Simulation summary

r2SCAN predicts that Ba₂CuIrO₆ (space group I4/mmm, tetragonal) has an atomic volume of 13.3 Å3/atom. As measured, CoNb2O6 (Pbcn) has a volume of 11.32 Å³/atom (diffraction). r2SCAN+U gives cobalt niobate (CoNb₂O₆) (space group P4₂/mnm, tetragonal) an atomic volume of 11.5 Å3/atom. Experimentally, TiRh (P4/mmm) has a volume of 14.95 Å³/atom (diffraction). r2SCAN gives tetragonal TiRh an atomic volume of 14.7 Å3/atom. r2SCAN+rVV10 gives K₂Cu(SO₄)₂·2H₂O (space group P2₁/c, monoclinic) an atomic volume of 11.4 Å3/atom. r2SCAN predicts that MnPt(CN)₃ (space group C2/m, monoclinic) has an atomic volume of 15.3 Å3/atom. r2SCAN+rVV10 gives KCo2Te2 (space group Cmmm) an atomic volume of 24.6 Å3/atom. PBE predicts that YCr₄Al₈ (space group I4/mmm, tetragonal) has an atomic volume of 15.9 Å3/atom. In experiments on NaBO2 (R-3c), the volume is 11.08 Å³/atom (diffraction). r2SCAN+rVV10 gives sodium metaborate (NaBO₂) (space group Cmc2₁, orthorhombic) an atomic volume of 12.5 Å3/atom. r2SCAN+rVV10 gives Sr₂LaTaO₆ (space group P2₁/c, monoclinic) an atomic volume of 14.9 Å3/atom. In experiments on NaV2O4 (C2/c), the volume is 11.58 Å³/atom (293 K, diffraction). r2SCAN+U gives post-spinel NaV₂O₄ an atomic volume of 10.1 Å3/atom. r2SCAN+rVV10 predicts that CrTeCl (space group P3m1, trigonal) has an atomic volume of 24.7 Å3/atom. r2SCAN gives BaPd₂Pb₂ (space group I4/mmm, tetragonal) an atomic volume of 27.2 Å3/atom. When PbWO4 (I41/a) is measured, the volume is 14.81 Å³/atom (290 K, diffraction). PBE predicts that scheelite-type PbWO4 (space group I41/a) has an atomic volume of 15.7 Å3/atom. r2SCAN+rVV10 predicts that Li3PS4 (space group P63mc) has an atomic volume of 19.4 Å3/atom. HSEsol predicts that BaMgTe₂ (space group P2/m, monoclinic) has an atomic volume of 38.2 Å3/atom. When Co2Si (Pnma) is measured, the volume is 10.89 Å³/atom (diffraction). PBE gives α-dicobalt silicide an atomic volume of 10.6 Å3/atom. PBE predicts that tetratantalum hafnium pentacarbide (HfTa₄C₅) (space group P6₃/mmc, hexagonal) has an atomic volume of 11.6 Å3/atom. r2SCAN+rVV10 gives YCr₂Si₂ (space group I4/mmm, tetragonal) an atomic volume of 16.8 Å3/atom. r2SCAN predicts that NaBaCoC₂ (space group P3m1, trigonal) has an atomic volume of 20.7 Å3/atom. HSE06 gives BeGeN₂ (space group Pna2₁, orthorhombic) an atomic volume of 9.1 Å3/atom. r2SCAN predicts that TbPtBi (space group P6₃mc, hexagonal) has an atomic volume of 24.1 Å3/atom. r2SCAN predicts that LiLaFeTe₃ (space group Cmcm, orthorhombic) has an atomic volume of 26.3 Å3/atom. r2SCAN predicts that Cs₄TcAg₃P₄ (space group P4̄3m, cubic) has an atomic volume of 28.4 Å3/atom. r2SCAN predicts that Li6Mg4O7 (space group R-3m) has an atomic volume of 8.5 Å3/atom.